According to OFR2, Zn substituting for In (next to 2 In and 10 Ir) in Ir5In3 in Cmmm (16.7% Zn) has a density of states within about 0.4 eV of the Fermi level of 0.943 states/eV per atom. According to r²SCAN, a (1 0 0)-oriented surface of tetragonal CuPd2Ta in I4/mmm (5.8 Å film) has a calculated band gap of 0.00 eV. According to PBEsol, tetragonal Ga2PdSc3 in P4/mmm has a density of states within about 0.2 eV of the Fermi level of 0.457 states/eV per atom, a shear modulus (Hill average) of 39.34 GPa, a Young's modulus (Hill average) of 103.9 GPa, an elastic constant C11 of 123.2 GPa, an elastic constant C12 of 87.50 GPa and an elastic constant C13 of 82.31 GPa. According to PBEsol, a Cu_{Pd} center (12-fold site) in tetragonal Pd5YSi in P4/mmm (1 in 20) has a substitution energy of 1.08 eV. According to PBEsol, the (010) surface of CdTe in Pbca (18.4 Å film) has an ionization potential of 5.33 eV. Experimentally, CdTe (phase not stated) has an ionisation energy of 5.78 eV (photothreshold). At the LDA level, a neutral Zn_{i} center in tetragonal ordered Mg0.5Zn1.5LaAl2 in P-4m2 (30-atom cell, from the pure elements) (remark: doubtful: it includes the strain energy of another functional's geometry) shows a defect formation energy of 1.14 eV. At the SG4 level, a (0 0 1)-oriented surface of tetragonal ZnSrCl4 in I41/a (10.7 Å film) shows a calculated band gap of 4.41 eV. At the PET-OMat-S (machine-learned potential) level, a (10-10)-oriented surface of trigonal Pd3PtTe8 in P-3m1 (10.5 Å film) shows a surface energy of 0.35 J/m². At the r²SCAN level, a Sn_{Nb} center (site 2 of 2) in hexagonal VNb3Ta2N6 in P-6m2 (1 in 12) shows a substitution energy of 5.73 eV. At the HSE06 level, a (1 0 0)-oriented surface of tetragonal VLaO4 in P4/nbm (11.5 Å film) shows a calculated band gap of 4.45 eV. In experiments on bulk VLaO4 (monoclinic monazite, P21/c), the band gap is 3.4 eV (powder, 300 K, diffuse reflectance). According to PET-OMat-S (machine-learned potential), Ta4NbC4 in I4/m has a shear modulus (Hill average) of 161.5 GPa, a Young's modulus (Hill average) of 405.5 GPa, an elastic constant C11 of 505.2 GPa, an elastic constant C12 of 172.7 GPa, an elastic constant C13 of 137.5 GPa and an elastic constant C33 of 585.3 GPa. According to PBEsol, a neutral Vac_{Mo} center in trigonal MoV2TiN4 in P3m1 (32-atom cell, from the pure elements) has a defect formation energy of 3.16 eV. At the r²SCAN level, a neutral H_{i} center in tetragonal ordered SrPd2P1.5Sb0.5 in P-4m2 (30-atom cell, from the pure elements) shows a defect formation energy of 0.30 eV. According to r²SCAN, a Bi_{Sb} center in tetragonal Sn3Mg4Ba2Sb in P-4m2 (1 in 4) has a lattice constant a of 4.990 Å, a lattice constant c of 11.89 Å, a mean distance from the doped site to its 4 nearest neighbours of 2.982 Å and a change in volume per atom of 0.432 %. At the OFR2 level, a neutral Al_{Cu} center (next to 8 Al and 3 Cu) in trigonal Al9Cu4Ni2 in P-3m1 (45-atom cell) shows a density of states within about 0.4 eV of the Fermi level of 0.273 states/eV per atom. At the HISS level, Ti substituting for Lu (site 2 of 2) in Lu2TaNbO8 in P2 (1 in 4) shows a calculated gap between filled and empty levels of 3.666 eV, a net spin moment of the cell of 1 μB and a largest spin moment on one atom of 0.733 μB. According to r²SCAN+SOC, a S_{Te} center (site 1 of 3) in monoclinic Sc4SiTe3 in P2/c (1 in 12) (remark: doubtful: it includes the strain energy of another functional's geometry) has a substitution energy of -1.27 eV. At the r²SCAN level, orthorhombic In2RhMg in Cmcm shows a density of states within about 0.4 eV of the Fermi level of 0.355 states/eV per atom. According to r²SCAN+rVV10, the (100) surface of VHfTaC3 in I4mm (7.8 Å film) has a work function of 3.82 eV. According to r²SCAN, trigonal GaCuTe2 in P3m1 has an energy of formation of -0.28 eV per atom. As measured, GaCuTe2 (I-42d) has a formation enthalpy of -168.2 kJ/mol. According to r²SCAN, a (1 0 0)-oriented surface of orthorhombic ZnSrBaP2 in Cmc21 (8.5 Å film) has an electron affinity of 2.21 eV. At the PBEsol level, a (110) film of BaSrIn (about 14 Å thick, with La for the outermost Ba) shows a density of states within about 0.2 eV of the Fermi level of 1.281 states/eV per atom. At the LDA level, monoclinic ordered Sn0.4Ge0.6S0.2Te0.8 in Cm shows an energy of formation of -0.18 eV per atom. According to LDA, a (1 1 0)-oriented surface of cubic NiIrTiSc in F-43m (10.9 Å film) has a calculated band gap of 0.00 eV. According to optB88-vdW, a neutral Al_{As} center (site 4 of 6) in trigonal ordered AlAs0.75Sb0.25 in P3m1 (64-atom cell, from the pure elements) (remark: doubtful: it includes the strain energy of another functional's geometry) has a defect formation energy of 3.03 eV. According to r²SCAN, a slab model of the (0001) surface of MoV4 (about 9 Å thick ({111} on the underlying cubic axes), with Ta for the outermost V) has a density of states within about 0.2 eV of the Fermi level of 1.435 states/eV per atom. According to r²SCAN, orthorhombic Pt2MoGe3 in Pmc21 has a lattice constant a of 3.618 Å, a lattice constant b of 9.394 Å, a lattice constant c of 5.625 Å, a density of 12.23 g/cm³, a mean distance to the nearest neighbour of 2.503 Å and a shortest distance between two atoms of 2.462 Å. According to r²SCAN, rhombohedral SnAlS2 in R-3m has a volume of 21.2 Å³ per atom. At the r²SCAN level, Pd5CdP in P4/mmm shows a density of states within about 0.4 eV of the Fermi level of 0.370 states/eV per atom. According to MS1, rhombohedral Pb3MgS2Se2 in R-3m (remark: doubtful: it includes the strain energy of another functional's geometry) has an energy of formation of -0.69 eV per atom. According to SevenNet-0+D3(BJ) (machine-learned potential), a neutral V_{O} center (site 3 of 5) in orthorhombic Ti4Pb3SrO12 in Amm2 (40-atom cell, from the pure elements) has a defect formation energy of 4.98 eV. According to r²SCAN, tetragonal Ru2WTa3 in P4/mmm has a lattice constant a of 3.189 Å, a lattice constant c of 9.498 Å, a density of 15.97 g/cm³, a mean distance to the nearest neighbour of 2.733 Å and a shortest distance between two atoms of 2.722 Å.